Calculated properties

Calculations on rhombohedral Na<sub>2</sub>AgSn intermetallic (R3m) with r2SCAN yield a density of 4.53 g/cm³, a cohesive energy of 2.23 eV/atom and a states at Fermi level of 0.463 per eV per atom.
With r2SCAN+rVV10, we obtain for rhombohedral LuOI (R-3m) an energy of formation of -2.89 eV/atom.
Calculations on hexagonal Zr<sub>2</sub>BCl (P6<sub>3</sub>/mmc) with PBEsol yield a resistivity at 300 K of a square wire 8 nm wide of 43.0 μΩ cm.
Experimentally, TaTe2 (C2/m) has a volume of 26.32 Å³/atom (diffraction). Calculations on rhombohedral TaTe<sub>2</sub> (tantalum telluride) (R3m) with r2SCAN+rVV10 yield a volume of 27.6 Å³/atom.